{"compound": "ordered HgTe0.75Se0.25", "space_group": "P-43m", "method": "Stillinger-Weber (force field)", "volume [Å³/atom]": 32.2}
{"compound": "C2TaV", "system": "slab model of the (11-20) surface, thickness ≈ 9 Å, indexed as {110} in the underlying cubic cell", "method": "r2SCAN", "work function [eV]": 4.09}
{"compound": "B1 sodium bromide(110) surface", "system": "film thickness 4.2 Å", "method": "LDA", "surface energy [J/m2]": 0.33, "expt.": "NaBr (Fm-3m): surface energy 0.178 J/m² ((001) face, extrapolated to 0 K, cleavage or contact angle)"}
{"compound": "B11 ZrAg", "space_group": "P4/nmm", "method": "PBEsol", "volume [Å³/atom]": 19.3, "expt.": "volume 19.85 Å³/atom (diffraction)"}
{"compound": "ordered CdS0.5Se0.5(11-20) surface", "space_group": "R-3m", "system": "film thickness 6.0 Å", "method": "PBE", "surface energy [J/m2]": 0.60}
{"compound": "PdS5SeTa2", "space_group": "Cm", "system": "free-standing 2D crystal, layer count 2", "method": "PBE+D3(BJ)", "mean distance to the nearest neighbour [Å]": 2.419, "height between the outermost atoms [Å]": 9.431, "mean spacing of the layers [Å]": 5.815}
{"compound": "platinum", "space_group": "Fm-3m", "method": "PBE", "volume [Å³/atom]": 15.6, "expt.": "volume 15.08 Å³/atom (diffraction)"}
{"compound": "cadmium tin phosphide(11-20) surface", "space_group": "P3m1", "system": "film thickness 6.2 Å", "method": "WC", "remark": "doubtful: it includes the strain energy of another functional's geometry", "surface energy [J/m2]": 0.56}
{"compound": "Mg3Sn", "system": "slab model of the (0001) surface, ~13 Å thick, outermost Mg replaced by In", "method": "PBEsol", "mean distance to the nearest neighbour [Å]": 3.070, "height between the outermost atoms [Å]": 10.83, "distance from a replaced site to the nearest atom of the rest of the film [Å]": 3.155}
{"compound": "LiS2Y(11-20) surface", "space_group": "R-3m", "system": "film thickness 7.7 Å", "method": "PBE", "electron affinity [eV]": 2.81}
{"compound": "ordered HgS0.8Se0.2(100) surface", "space_group": "I-4m2", "system": "film thickness 4.2 Å", "method": "PBEsol", "ionization energy [eV]": 5.42}
{"compound": "CoRu7Ge4Si4", "space_group": "P1", "system": "close pair", "method": "PET-OMat-S+D3(BJ) (machine-learned potential)", "interaction energy of the pair (negative for attraction) [eV]": -0.059}
{"compound": "Bi4SSb2Te8", "space_group": "P-1", "system": "tin substitutional on bismuth (next to 2 S and 4 Te), sublattice concentration 1/8", "method": "r2SCAN+rVV10", "lattice constant a [Å]": 4.300, "lattice constant b [Å]": 10.65, "lattice constant c [Å]": 11.32, "mean distance from the doped site to its 6 nearest neighbours [Å]": 3.056, "change in volume per atom [%]": -1.117}
{"compound": "AsGa3N2", "space_group": "P3m1", "system": "silicon substitutional on nitrogen (site 1 of 2), sublattice concentration 1/8", "method": "LAK", "density of states within about 0.4 eV of the Fermi level [states/eV per atom]": 0.080}
{"compound": "HfN4Si2", "space_group": "Pm", "method": "LDA", "mean distance from Hf to its 4 nearest neighbours [Å]": 2.004}
{"compound": "NaCl-type barium sulfide", "system": "bromine substitutional on sulfur, sublattice concentration 1/16", "method": "PBE+D3(BJ)", "remark": "doubtful: it includes the strain energy of another functional's geometry", "substitution energy [eV]": 0.50}
{"compound": "IrInBi", "space_group": "F-43m", "system": "Si substituting for Bi, 1 in 8", "method": "LDA", "substitution energy [eV]": -0.18}
{"compound": "ordered Hf0.5Ti0.5O2(100) surface", "space_group": "C2/m", "system": "film thickness 12.2 Å", "method": "r2SCAN+D3(BJ)-ATM", "electron affinity [eV]": 3.40}
{"compound": "SbI3Cl8", "space_group": "P-1", "system": "Se substituting for Cl (site 2 of 4), 1 in 24", "method": "PBE+D3", "calculated widest gap near the Fermi level [eV]": 0.389, "calculated gap between filled and empty levels [eV]": 0.389}
{"compound": "TiSnO4", "space_group": "I-4m2", "method": "AM05", "remark": "doubtful: it includes the strain energy of another functional's geometry", "energy of mixing from SnO2 and TiO2 in the I41/amd structure [meV/atom]": 37.14}
{"compound": "Zr2SnGeO8", "space_group": "P2/m", "method": "WC", "calculated band gap [eV]": 1.74}
{"compound": "CoCuFe2(110) surface", "space_group": "Pmmm", "system": "film thickness 4.2 Å", "method": "PET-OMat-S (machine-learned potential)", "surface energy [J/m2]": 1.94}
{"compound": "A15 CoV3", "method": "PW91", "density of states within about 0.4 eV of the Fermi level [states/eV per atom]": 1.017}
{"compound": "Bi2Sb4Se9", "system": "free-standing 2D crystal", "method": "PBE+D3(BJ)", "remark": "doubtful: it includes the strain energy of another functional's geometry", "energy of mixing from Bi2Se3 and Sb2Se3 as such sheets [meV/atom]": -1.455}